DFT results

Y2IrSi (#38) | DFT (r2SCAN) | volume 22.0 Å³/atom
HfTe (#187) | DFT (r2SCAN) | volume 23.4 Å³/atom
NaNbS2 (#187) | PET-MAD-S 1.6 (machine-learned potential) | volume 18.0 Å³/atom [observed: NaNbS2 (P63/mmc): volume 17.81 Å³/atom (diffraction)]
InGa2BN4 (R3m) | GFN1-xTB (tight binding) | volume 11.9 Å³/atom
NaGeP (#160) | MS1 | volume 21.6 Å³/atom
SnSi3 (#187) | rMS-RPBEl | volume 23.7 Å³/atom
CsNaZnO2 (#15) | vdW-DF3-opt1 | volume 16.4 Å³/atom
V2Ir3In (#123) | DFT (r2SCAN) | volume 14.7 Å³/atom
MnPd5 (#65) | DFT (PBEsol) | volume 14.4 Å³/atom
Nb5As2P3 (#187) | PET-OMat-S (machine-learned potential) | volume 16.8 Å³/atom
SrAs2S4 (#1) | DFT (PBEsol) | volume 25.0 Å³/atom
NbPt3 (#221) | PET-OMat-S (machine-learned potential) | volume 16.0 Å³/atom [observed: NbPt3 (P21/m): volume 15.35 Å³/atom (diffraction)]